Compound & Space group & Theory & Result & expt. \\
\hline
CdNTi$_{3}$ & Pm-3m & PBEsol & Drude plasma energy (mean over directions) 2.896 eV; resistivity times mean free path, ρλ (mean over directions) 13.04 10⁻¹⁶ Ω m²; Poisson's ratio (Hill average) 0.278; longitudinal speed of sound in a polycrystal 6.745 km/s; transverse speed of sound in a polycrystal 3.743 km/s; elastic Debye temperature 513.2 K & - \\
NaI & Fm-3m & PBEsol & volume 32.9 Å³ per atom & volume 33.90 Å³/atom (diffraction) \\
HfN$_{2}$Nb & P-6m2 & SevenNet-0 (machine-learned potential) & energy of formation -1.25 eV per atom & - \\
diamond cubic Si & Fd-3m & PBE0@PBE & theoretical band gap 1.76 eV & band gap 1.12 eV (cubic, 298 K) \\